Co(IO3)2·4H2O (P21/c): calculated and measured properties

Density. Calculations give 3.71 g/cm³ with r2SCAN+rVV10. Experiment gives 3.46 g/cm³.

Volume. Calculations give 10.26 Å³/atom with r2SCAN+rVV10. Experiment gives 10.94 Å³/atom (diffraction).